DFT results

According to HSE, ordered Cd₀.₅Zn₀.₅O (Cmc2₁) has a computed band gap of 1.3 eV. At the HISS level, Au₂InSn(11-20) (R3m) (7.9 Å film) shows a computed band gap of 0.0 eV. At the HSEsol+SOC level, a (100) film of NbIr2Cu (about 8 Å thick ({110} on the underlying tetragonal axes)) shows a computed band gap of 0.0 eV. According to GW (G0W0@PBEsol), the (001) surface of Ca2MgO3 (Immm) (14.6 Å film) (remark: doubtful) has a computed band gap of 3.7 eV. At the r²SCAN level, the (001) surface of Ba2PbF6 (Immm) (19.2 Å film) (remark: doubtful) shows a computed band gap of 5.1 eV. According to TM, BaSr₂Fe₂PbO₉ (P-3m1) has a computed band gap of 0.0 eV. Measurements on bulk PdIn (B2, Pm-3m) find a band gap of 0 eV (a metal, no gap). According to HSE, PdIn(001) (P2₁3) (10.4 Å film) has a computed band gap of 0.0 eV. According to BLYP, a film with its surfaces parallel to the (101) planes of Mg₂Y₃Sc (about 14 Å thick ({301} on the underlying tetragonal axes)) has a computed band gap of 0.0 eV. At the PBEsol+DMFT level, Co₂Pt₂Cu(010) (Imm2) (3.6 Å film) shows a computed band gap of 0.0 eV. At the HISS level, Sr₂PtZn (P2₁/m) shows a computed band gap of 0.0 eV. In experiments on bulk DyVO4 (I41/amd), the band gap is 3.65 eV (powder, diffuse reflectance). According to HSE, the (001) surface of DyVO4 (I41/a) (5.6 Å film) has a computed band gap of 4.8 eV. According to HISS, Mg₂ZnV₂O₈ (C2/m) has a computed band gap of 5.7 eV. At the HSE level, Mg₂PtSn(110) (P4/mmm) (4.4 Å film) shows a computed band gap of 0.0 eV. At the r²SCAN level, BaPbCl₄(101) (P4/mmm) (4.1 Å film) shows a computed band gap of 3.6 eV. When bulk HfO2 (monoclinic, P21/c) is measured, the band gap is 5.7 eV. At the HISS+SOC level, the (010) surface of orthorhombic-I HfO2 (Pbca) (10.0 Å film) shows a computed band gap of 6.1 eV. According to HSE03+SOC, the (110) surface of La3ZnIn2 (P4/mmm) (8.0 Å film) has a computed band gap of 0.0 eV. At the GGA-PBEsol level, BaGa(11-20) (P6₃/mmc) (16.8 Å film) shows a computed band gap of 0.0 eV. At the HSE12 level, Cu₂CdIn₂Se₅ (Cm) shows a computed band gap of 0.9 eV. According to HISS, ordered LaFeSi₁.₂₅Ge₀.₇₅ (Cm) has a computed band gap of 0.0 eV. According to HSE, ordered Sr₀.₅Ca₁.₅Zn(110) (P4mm) (7.9 Å film) has a computed band gap of 0.0 eV. According to HSEsol, WPt₂Ni₂(001) (C2/m) (8.6 Å film) has a computed band gap of 0.0 eV. At the HSE level, the (100) surface of HfMoGe (Pnma) (3.5 Å film) shows a computed band gap of 0.0 eV. According to GGA-PBEsol, Cs₂LiAlH₆ (Fm-3m) has a computed band gap of 2.1 eV. At the r2SCAN+D3(BJ) level, a 2D slab of ordered W₀.₅Mo₀.₅S₁.₅Se₀.₅ (Cm) (1 layer) shows a computed band gap of 1.7 eV. According to r²SCAN, Au₂CuSn₄(001) (C2/m) (5.9 Å film) has a computed band gap of 0.0 eV. According to r2SCAN+rVV10, BaY₂Ag₃ (P4/mmm) has a computed band gap of 0.0 eV. At the HSEsol level, Mg₃Ir₂CuIn₃ (P-62m) shows a computed band gap of 0.0 eV. According to v2-sregTM, the (110) surface of Ba2AuCu (Fm-3m) (11.0 Å film) has a computed band gap of 0.0 eV. At the r2SCAN+SOC level, BaMgPtGe₂ (I-4m2) shows a computed band gap of 0.0 eV. According to HSE, ordered Mg₀.₂Cd₀.₂Zn₀.₆Te(010) (Cm) (4.4 Å film) has a computed band gap of 3.2 eV. At the r2SCAN+SOC level, WPt₃ (Pmmn) shows a computed band gap of 0.0 eV. At the HSE12 level, a 2D slab of O3-NiO₂ (1 layer) shows a computed band gap of 3.6 eV.